{"compound": "monoclinic Cd4Zn4SeO7", "space_group": "Cm", "system": "middle pair", "method": "r²SCAN", "calculated E_LUMO − E_HOMO [eV]": 0.036}
{"compound": "rhombohedral SnGe3Si10", "space_group": "R3m", "system": "C_Si center (site 7 of 10), site fraction 1/30", "method": "GGA-PBEsol", "density of states within about 0.4 eV of the Fermi energy [states/eV per atom]": 0.110}
{"compound": "trigonal Ge3Si2C(11-20) surface", "space_group": "P3m1", "system": "9.3 Å thin film", "method": "GGA-PBEsol", "nearest-neighbor distance averaged over all atoms [angstrom]": 2.177, "slab thickness between the outermost nuclei [angstrom]": 8.645, "closest atom–atom distance [angstrom]": 1.891}
{"compound": "monoclinic Ta2Mo3S10", "space_group": "Cm", "system": "2D sheet, 2-layer slab", "method": "HISS", "calculated bandgap [eV]": 0.0}
{"compound": "HfCoSi", "space_group": "P4/nmm", "method": "GGA-PBEsol", "ΔE_f [eV/atom]": -0.9}
{"compound": "tetragonal Nb8Au", "space_group": "I4/mmm", "method": "MS1", "calculated bandgap [eV]": 0.0}
{"compound": "trigonal Au4In3Sn3", "space_group": "P3m1", "system": "Ag_Au center (site 1 of 4), site fraction 1/12", "method": "HSE", "density of states within about 0.4 eV of the Fermi energy [states/eV per atom]": 0.324}
{"compound": "AgRh3Ni5", "space_group": "Fmm2", "method": "PBEsol+DMFT", "maximum PM-phase persistent d-shell moment [Bohr magnetons]": 0.350, "maximum equal-time d-shell moment [Bohr magnetons]": 1.267, "quasiparticle mass enhancement": 1.838}
{"compound": "CaMgF4", "space_group": "C2/c", "system": "neutral Ca vacancy, 24-atom cell", "method": "GGA-PBEsol", "net μ_spin per cell [Bohr magnetons]": 2, "largest on-site spin moment [Bohr magnetons]": 0.472}
{"compound": "beta-V2O5", "space_group": "P21/m", "system": "Gd substituting for V (9-fold site), 1 in 8", "method": "r2SCAN+D3(BJ)", "net μ_spin per cell [Bohr magnetons]": 7, "largest on-site spin moment [Bohr magnetons]": 6.913}
{"compound": "YbPtGe", "space_group": "Pnma", "system": "(010) surface, 6.5 Å film", "method": "SCAN+rVV10", "remark": "doubtful: it includes the strain energy of another functional's geometry", "surface energy [J m⁻²]": 1.6}
{"compound": "monoclinic Sn2GeSi2", "space_group": "C2/m", "method": "r²SCAN", "average volume per atom [Å^3/atom]": 26}
{"compound": "LiBa4Ru3O12", "space_group": "Im-3m", "method": "r²SCAN", "remark": "not the ground state", "density of states within about 0.4 eV of the Fermi energy [states/eV per atom]": 0.473, "degree of spin polarisation around E_F [%]": 59.48, "largest on-site spin moment [Bohr magnetons]": 0.536}
{"compound": "Ta5As2P3", "space_group": "P-6m2", "system": "neutral P vacancy (site 2 of 2), 30-atom cell", "method": "GGA-PBEsol", "density of states within about 0.4 eV of the Fermi energy [states/eV per atom]": 0.306}
{"compound": "orthorhombic GaAlAsSb", "space_group": "Pmm2", "system": "V_Ga (q = 0) center (site 1 of 3), 24-atom supercell", "method": "r²SCAN", "mean outward relaxation of the nearest neighbours around the defect [angstrom]": -0.001, "displacement d_max of the most displaced host atom [angstrom]": 0.380}
{"compound": "Ru2RhCo5", "space_group": "P3m1", "system": "Ni substituting for Co (next to 12 Co), 20% Ni", "method": "v2-sregTM", "density of states within about 0.4 eV of the Fermi energy [states/eV per atom]": 1.098, "degree of spin polarisation around E_F [%]": -18.56, "net μ_spin per cell [Bohr magnetons]": 7.042, "largest on-site spin moment [Bohr magnetons]": 1.876}
{"compound": "hexagonal Pd3In(0001) surface", "space_group": "P63/mmc", "system": "6.8 Å thin film", "method": "GGA-PBEsol", "remark": "doubtful", "density of states within about 0.2 eV of the Fermi energy [states/eV per atom]": 0.882}
{"compound": "MgNi5", "system": "(010) film, about 11 Å thick, with Pt for the outermost Ni", "method": "PBEsol+SOC", "electron work function [eV]": 5.5}
{"compound": "orthorhombic Mn2IrO4", "space_group": "Cmmm", "method": "HSE", "remark": "doubtful: it includes the strain energy of another functional's geometry", "ΔE_f [eV/atom]": -1.3}
{"compound": "hexagonal Ta3AlB8", "space_group": "P6/mmm", "system": "O_i (q = 0) center, pure-element reservoirs, 48-atom supercell", "method": "HSE", "remark": "doubtful: it includes the strain energy of another functional's geometry", "defect formation energy [eV]": -0.4}
{"compound": "PuBr3-type NdBr3", "method": "rVV10", "a-axis lattice constant [angstrom]": 4.173, "unit-cell parameter b [angstrom]": 12.59, "lattice parameter c [angstrom]": 9.178, "ρ_calc [g/cm^3]": 5.291, "nearest-neighbor distance averaged over all atoms [angstrom]": 2.993, "average interlayer spacing [angstrom]": 6.293, "measured": "a = 4.109, b = 12.66, c = 9.165 Å (powder X-ray diffraction, on the paper's own axes), density 5.3 g/cm³ (orthorhombic, 298 K)"}
{"compound": "NiCu6Zn", "space_group": "P4/mmm", "system": "Pt substituting for Cu (site 1 of 2), 1 in 24", "method": "BLYP", "remark": "doubtful: it includes the strain energy of another functional's geometry", "substitutional energy [eV]": -0.6}
{"compound": "trigonal LaAu2AgAl2(11-20) surface", "space_group": "P-3m1", "system": "11.0 Å thin film", "method": "HISS", "density of states within about 0.2 eV of the Fermi energy [states/eV per atom]": 0.391}
{"compound": "orthorhombic YSc2In3N6", "space_group": "Pmm2", "system": "As_N center (site 3 of 6), site fraction 1/12", "method": "revM06", "calculated largest spacing between adjacent energy levels near the Fermi level [eV]": 2.946, "calculated E_LUMO − E_HOMO [eV]": 2.946}
{"compound": "trigonal ZrTi2N3", "space_group": "P-3m1", "system": "O_N center (site 2 of 4), site fraction 1/24", "method": "GGA-PBEsol", "substitutional energy [eV]": -1.6}
{"compound": "rhombohedral NaRhSe2", "space_group": "R-3m", "system": "Rh_Na (q = 0) center, 28-atom supercell", "method": "r2SCAN+rVV10", "net μ_spin per cell [Bohr magnetons]": 2, "largest on-site spin moment [Bohr magnetons]": 1.420}
{"compound": "orthorhombic Ta11W", "space_group": "Cmmm", "method": "GGA-PBEsol", "B_0 [GPa]": 215}
{"compound": "tetragonal Fe2PtAl3(110) surface", "space_group": "P4/mmm", "system": "8.2 Å thin film", "method": "SOGGA", "net magnetization [μB/atom]": 0.4}
{"compound": "monoclinic CsLiGeF6", "space_group": "C2", "method": "DD-r2SCANH", "energy at which optical absorption first reaches 10 per micrometre [eV]": 12.89, "R(589 nm) [%]": 1.885, "refractive index at 589 nm": 1.318, "extinction coefficient k at 589 nm": 0.000, "refractive index at 193 nm": 1.348, "extinction coefficient k at 193 nm": 0.000}
{"compound": "trigonal Zr3Ta3Al2C4", "space_group": "P3m1", "system": "Ge_Al center (next to 6 Al, 3 Ta and 3 Zr), site fraction 1/6", "method": "HSE12", "density of states within about 0.4 eV of the Fermi energy [states/eV per atom]": 0.240}
{"compound": "BaMg2O3", "space_group": "Immm", "system": "(100) surface, 8.9 Å film", "method": "HISS", "remark": "doubtful: it includes the strain energy of another functional's geometry", "surface energy [J m⁻²]": 1.4}
{"compound": "orthorhombic Zr2TaGe6(001) surface", "space_group": "C222", "system": "20.8 Å thin film", "method": "HISS", "density of states within about 0.2 eV of the Fermi energy [states/eV per atom]": 0.277}